Compound  Symmetry  Case  Theory  Remark  Cell volume per atom [Å³/atom]  observed
monoclinic lithium vanadium disulfide (LiVS2)  C2/m, monoclinic  -  DFT-PBEsol  -  14.4  LiVS2 (P-3m1): volume = 15.19 Å³/atom (diffraction)
tetragonal RuCo2AlC  P4/mmm, tetragonal  -  DFT-r2SCAN  doubtful  11.1  -
Ba3CaTa4Ir4  I4mm  +2.4% uniaxial strain along [100]  PET-OMat-S (machine-learned potential)  -  27.7  -
hexagonal Pt2PbGe2  P6_3/mmc, hexagonal  -  r2SCAN+SOC  -  19.7  -
cubic trivanadium silicide  -  uniaxially strained by +0.5% along [110]  DFT-PBEsol  -  12.6  unstrained V3Si (Pm-3n): volume = 13.03 Å³/atom (diffraction)
monoclinic SrLaO4  C2/m, monoclinic  C2/m-ordered, unlike-pair fraction 64%  DFT-r2SCAN  -  16.1  -
rhombohedral Zr2Ta3Cr  R-3m, rhombohedral  uniaxially strained by +2.4% along [1-100]  rMS-RPBEl  -  18.9  -
hexagonal calcium difluoride (CaF2)  P6_3/mmc, hexagonal  under 8 GPa  SevenNet-0 (machine-learned potential)  -  11.4  CaF2 (Fm-3m) at ambient pressure: volume = 13.50 Å³/atom (100 K, diffraction)
orthorhombic Ag2GeS3  Cmc2_1, orthorhombic  uniaxially strained by -2.4% along [010]  DFT-PBEsol  -  21.5  unstrained Ag2GeS3 (Cmc21): volume = 22.06 Å³/atom (diffraction)
orthorhombic Ti2Co3NiAl10  Amm2, orthorhombic  -  DFT-r2SCAN  -  13.5  -
W2RuNi  P4/mmm  -  HSE03  -  13.8  -
MnCo2Ge  Fm-3m  -  PET-OMat-S (machine-learned potential)  -  11.8  -
tetragonal Ta2Ir2Al  P4/mbm, tetragonal  -  MACE-MPA-0 (machine-learned potential)  -  17.0  -
YRu2Cu3  P6/mmm  -  DFT-PBEsol  -  14.9  -
trigonal TaTiPtAl3  P-3m1, trigonal  P-3m1-ordered, unlike-pair fraction 25%  EAM (force field)  doubtful: it relaxed to a cell whose proportions differ from the given one's by over 8%  16.8  -
tetragonal FeMoS4Cl  P4/nmm, tetragonal  -  vdW-DF2  -  27.0  -
Nb6Re  R-3  -  GFN1-xTB (tight binding)  -  18.2  -
orthorhombic MgScInAl  Pmmm, orthorhombic  -  DFT-PBEsol  -  19.7  -
cubic La2AgPb  Fm-3m, cubic  -  SG4  -  28.8  -
tetragonal Ti2MnFeCu2Al2  P-4m2, tetragonal  -  MACE-MPA-0 (machine-learned potential)  -  13.2  -
tetragonal Tl2MnSiS4  I-42m, tetragonal  -  DFT-PBEsol  -  22.7  -
Li2MnSnSe4  I-4  +3% biaxial strain in the (110) plane  PET-OMat-S (machine-learned potential)  -  26.9  -
cubic Sc2IrZn  Fm-3m, cubic  -  DFT-PBEsol  -  17.0  -
trigonal SnPt2S4Se2  P3m1, trigonal  (0001) in-plane biaxial strain of +1.5%  rev-vdW-DF2  -  20.7  -